DFT results

[PBEsol] rhombohedral BaSrTi2O6 (space group R3m), Bi substituting for Ti (site 2 of 2), 12.5% Bi-doped: a = 5.662 Å, unit-cell parameter c = 13.93 Å, average nearest-neighbor distance at the 6-coordinate dopant site = 2.165 Å, lattice volume change on a per-atom basis = 4.417 %
[BLYP] orthorhombic TiNiGe (space group Pnma), (001) face, slab thickness = 3.5 Å: work function Φ = 3.53 eV
[HSE06@PBE] wurtzite SiGe (space group P63mc), (10-10) surface, 13.6 Å film, hydrogen-capped: ionization potential (IP) = 4.69 eV
[PBE] trigonal ordered Ge2.5Si0.5C (space group P3m1): DOS near E_F (about ±0.4 eV) = 0.127 states/eV per atom
[SevenNet-0 (machine-learned potential)] rhombohedral CdSnO3 (space group R32): V/N = 13.5 Å3/atom
[PBE+D3(BJ)] zinc-blende CdSe (space group F-43m), (110) face, slab thickness = 8.6 Å (remark: doubtful: it includes the strain energy of another functional's geometry): E_surf = 0.45 J/m²
[revPBE+D3(BJ)] hexagonal LiCuS (space group P63/mmc), (11-20) face, slab thickness = 9.7 Å (remark: doubtful: it includes the strain energy of another functional's geometry): E_surf = 1.06 J/m²
[PBEsol] rhombohedral TlYS2 (space group R-3m), (11-20) face, slab thickness = 5.9 Å: ionization potential (IP) = 4.22 eV
[r2SCAN] orthorhombic LaTh3Zn2 (space group Fmm2): DOS near E_F (about ±0.4 eV) = 1.106 states/eV per atom, highest zone-center phonon frequency of the computed cell = 158.3 cm⁻¹, formation energy referenced to the I4/mcm phases of Th2Zn and La2Zn = 28.84 meV atom⁻¹
[PBEsol] Heusler VCo2Al (remark: doubtful: the average over energy may be far from the value at the Fermi level itself, and can even change the other way): near-E_F spin polarization = 49.35 %
[PBE+D3(BJ)] hexagonal ordered W0.5Mo0.5Se2 (space group P-6m2), neutral Cu in an interstitial position, 24-atom supercell at +3% (0001) epitaxial strain (remark: doubtful): total magnetic moment per cell = 0.246 Bohr magnetons, largest atomic spin magnetic moment = 0.040 Bohr magnetons
[r2SCAN] HfSnSiGeO8 (space group Cm) (remark: doubtful: it includes the strain energy of another functional's geometry): formation enthalpy = -2.53 eV/atom
[HSE06] 2H-SnS2, two-dimensional structure, layer number N = 1: CBM depth below vacuum = 4.91 eV [expt.: SnS2 (P-3m1): electron affinity = 4.2 eV]
[PBEsol] Fe2B (space group I4/mcm): a = 4.984 Å, unit-cell parameter c = 4.157 Å, mass per unit volume = 7.880 g/cc, ⟨d_NN⟩ = 2.113 Å, minimum interatomic distance = 2.078 Å [expt.: a = 5.109, c = 4.249 Å, density = 7.336 g/cm³ (X-ray)]
[PBEsol] trigonal SnGe2 (space group P3m1), (11-20) face, H-terminated 4.2 Å slab: CBM depth below vacuum = 3.33 eV
[PBEsol] cubic SnTe2 (space group Pa-3), (001) face, slab thickness = 11.2 Å: E_surf = 0.18 J/m²
[r2SCAN] gamma-TiAl, (101) face, slab thickness = 9.2 Å: ⟨d_NN⟩ = 2.773 Å, film thickness t from the outermost nuclear positions = 7.019 Å, minimum interatomic distance = 2.747 Å
[LDA] trigonal Cd3Zn3S5Se (space group P3m1), neutral Zn vacancy (site 1 of 3), supercell size: 36 atoms (remark: doubtful): total magnetic moment per cell = 0.184 Bohr magnetons, largest atomic spin magnetic moment = 0.051 Bohr magnetons
[HSE06@PBE] Cd2HgSSe2 (space group Imm2), (100) surface, 6.4 Å film: calculated band gap = 2.00 eV
[LDA] Ru, thin film exposing the (001) face, thickness: approx. 10 Å: work function Φ = 5.17 eV
[LDA] LiAlO2 (space group P41212), (001) surface, 11.0 Å film: calculated band gap = 3.83 eV
[RPBE+D3] hcp Cd, (10-10) face, slab thickness = 5.1 Å: work function Φ = 3.82 eV [expt.: Cd (P63/mmc): work function = 4.08 eV]
[PET-OMat-S (machine-learned potential)] orthorhombic BN (space group Fmm2), neutral H in an interstitial position, supercell size: 24 atoms, chemical potential limit: B-rich (remark: doubtful: it includes the strain energy of another functional's geometry): E_form = 2.08 eV
[r2SCAN] alpha-CsHF2, (100) face, slab thickness = 12.2 Å (remark: doubtful: it includes the strain energy of another functional's geometry): E_surf = 0.20 J/m²
[HSE06] Sr2NF, thin film exposing the (11-20) face, ~8 Å thick ({110} of the parent cubic lattice): ionization potential (IP) = 2.78 eV
[HSE06@PBE] trigonal Cd2PI (space group P3m1), (11-20) face, slab thickness = 4.3 Å: ionization potential (IP) = 6.16 eV
[PBEsol] tetragonal HfTi2CN2 (space group I4mm) (remark: doubtful: the k-mesh, or the interpolation on it, may be too coarse): DOS near E_F (about ±0.4 eV) = 0.312 states/eV per atom
[HSE06@PBE] CdPTe3 (space group R-3), sheet, 2 layers: calculated band gap = 1.24 eV
[PBE] L12 Fe3Pt (space group Pm-3m), (111) surface, 10.6 Å film: work function Φ = 4.94 eV
[r²SCAN+D3(BJ)] trigonal ZrSeTe (space group P3m1), two-dimensional structure, layer number N = 1: cleaving energy = 0.35 J/m²
[r2SCAN] Ba2ZrMnO6 (space group P4/mmm) (remark: not the ground state; doubtful: so small a gap may close between the k-points): calculated band gap = 0.09 eV
[PBEsol] trigonal InGa3B2P6 (space group P3m1), neutral P vacancy (site 1 of 6), relative to the pure elements, supercell of 36 atoms: E_form = 2.44 eV